First-principles data

WC run on infinite-layer FeCaO₂ [No. 123], in the CaCuO₂ lattice finished: compression modulus = 116 GPa
GGA-PBEsol run on orthorhombic NbTaZrN₃ [No. 38] finished: longest Zr bond length in the first coordination shell = 2.290 Å
GGA-PBE run on Zr2Cd [I4/mmm] (remark: doubtful: it includes the strain energy of another functional's geometry) finished: enthalpy of formation = -0.15 eV atom⁻¹
PET-OMat-S (machine-learned potential) run on orthorhombic ScNbO₄ (scandium niobate) [No. 31], -1% axial strain in the [001] direction finished: ΔE vs. the undeformed cell = 0.800 meV per atom, uniaxial stress σ (positive in tension) = -2.054 GPa
MACE-MPA-0 (machine-learned potential) run on In2AlGaO6 [R3] finished: frequency of the lowest Γ-point optical mode (negative values denote imaginary frequencies) = 134.2 cm⁻¹
r2SCAN meta-GGA run on GeSe₂ (germanium diselenide), 2D form, ε_biax = +1.6% in plane finished: ΔE vs. the undeformed cell = 5.913 meV per atom, avg. in-plane σ_2D (tension > 0) = 1.583 N/m
GGA-PBEsol run on rock-salt titanium monocarbide [No. 225] finished: compression modulus = 271 GPa [lab value: bulk modulus = 242 GPa (NaCl structure, from elastic constants)]
PET-MAD-S 1.6 (machine-learned potential) run on orthorhombic AgCuS (silver copper sulfide) [No. 63], +1.5% equibiaxial strain in (100) finished: mean atomic volume = 18.3 A^3/atom [lab value: unstrained AgCuS (Cmcm): volume = 18.00 Å³/atom (diffraction)]
DFT-LDA run on perovskite barium zirconium sulfide, +1% equibiaxial strain in (100) finished: calculated smallest direct gap = 0.603 eV [lab value: unstrained BaZrS3 (perovskite, Pnma): band gap = 1.73 eV (direct, UV-Vis and photoluminescence)]
SevenNet-l3i5 (machine-learned potential) run on orthorhombic Zr₂BaCaO₆ [No. 38] finished: enthalpy of formation = -3.18 eV atom⁻¹
PET-OMat-S (machine-learned potential) run on C15 Zn₂Hf finished: mean atomic volume = 16.5 A^3/atom [lab value: volume = 16.34 Å³/atom (diffraction)]
GGA-PBEsol run on LiNiO2 [P4/mmm], -0.75% biaxial strain in the (110) plane finished: mean atomic volume = 7.6 A^3/atom
GGA-PBE run on trigonal Pd₇Ge₂Si₂ [No. 156] finished: density of states within about 0.4 eV of the Fermi energy = 0.325 states/eV per atom
PET-OMAD-S (machine-learned potential) run on hexagonal lanthanum(III) chloride finished: mean atomic volume = 27.3 A^3/atom
GGA-PBEsol run on K4ZnP2 [C2221], +4.5% biaxial strain in the (001) plane finished: ΔE vs. the undeformed cell = 12.57 meV per atom, direction-averaged in-plane stress σ_ip (positive for tension) = 1.567 GPa
GGA-PBEsol run on rhombohedral LiAuF₆ (lithium hexafluoroaurate) [No. 148], (0001) biaxial strain, ε_∥ = +1.6%, ε_⊥ = 0 finished: average nearest-neighbour interatomic distance = 1.930 Å, minimum first-shell distance around F = 1.912 Å, longest F bond length in the first coordination shell = 2.057 Å
r2SCAN meta-GGA run on rutile-type zirconium dioxide finished: mean atomic volume = 12.9 A^3/atom [lab value: ZrO2 (P21/c): volume = 11.70 Å³/atom (diffraction)]
PBEsol+D3(BJ) run on monoclinic GaAlAs₂ [No. 8], ordered Cm structure with 50% unlike-atom pairs (remark: doubtful: it includes the strain energy of another functional's geometry) finished: enthalpy of formation = -0.32 eV atom⁻¹
HSE06 hybrid DFT run on GeBi₂Se₂Te₂, 2D form finished: calculated smallest direct gap = 1.068 eV
GW (G₀W₀@LDA) run on BN [F-43m] finished: calculated band-gap energy = 6.22 eV [lab value: band gap = 6.1 eV (zinc blende, indirect)]
PBE+D3 run on trigonal Cd₂SSe [No. 156] finished: mean atomic volume = 27.0 A^3/atom
GGA-PBEsol run on trigonal ZnMgO₂ [No. 156] finished: enthalpy of formation = -2.10 eV atom⁻¹
GGA-PBEsol run on NbFeCo3Cu3 [P-4m2] finished: a-axis length = 3.585 Å, lattice constant c = 7.218 Å, mass density = 9.241 g/cc, average nearest-neighbour interatomic distance = 2.504 Å
rev-vdW-DF2 run on rhombohedral Ag₁₇La₂ [No. 166] (remark: doubtful: it includes the strain energy of another functional's geometry) finished: enthalpy of formation = -0.09 eV atom⁻¹
r2SCAN meta-GGA run on orthorhombic Ta₃ZrSi₄ [No. 25] finished: density of states within about 0.2 eV of the Fermi energy = 0.389 states/eV per atom
rSCAN run on monoclinic WSeTe [No. 6] (remark: doubtful: it includes the strain energy of another functional's geometry) finished: enthalpy of formation = -0.29 eV atom⁻¹
PET-OMat-S (machine-learned potential) run on Ga4In3Sb7 [R3m] finished: stiffness matrix element C44 = 19.25 GPa, ν (Hill average) = 0.270, empirical-model Hv = 3.225 GPa, longitudinal wave speed c_L in a polycrystal = 3.564 km/s, transverse wave speed c_T in a polycrystalline solid = 2.002 km/s, Debye characteristic temperature from elastic data = 207.1 K
GW (G₀W₀@PBEsol) run on monoclinic TaYLi₄O₆ [No. 5] finished: calculated smallest direct gap = 6.001 eV
MACE-MPA-0 (machine-learned potential) run on rhombohedral CoTi [No. 166] finished: structural energy difference relative to the P-6m2 form = -16.46 meV per atom
HSE06 hybrid DFT run on cubic SrTiO₃ (STO) [No. 221], in the SrSnO₃ lattice finished: calculated smallest direct gap = 3.437 eV [lab value: unstrained SrTiO3 (cubic perovskite, Pm-3m): smallest direct gap = 3.75 eV (Γ-Γ)]
DFT-LDA run on InGa3Al2N6 [P3m1] (remark: doubtful: it includes the strain energy of another functional's geometry) finished: enthalpy of formation = -0.97 eV atom⁻¹
GGA-PBEsol run on hexagonal Cu₅Ca [No. 191], +1% equibiaxial strain in (11-20) finished: a-axis length = 5.033 Å, lattice constant c = 4.020 Å, mass density = 6.809 g/cc, average nearest-neighbour interatomic distance = 2.541 Å, minimum first-shell distance around Cu = 2.469 Å, longest Cu bond length in the first coordination shell = 2.517 Å [lab value: unstrained Cu5Ca (hP6, P6/mmm): a = 5.09 Å]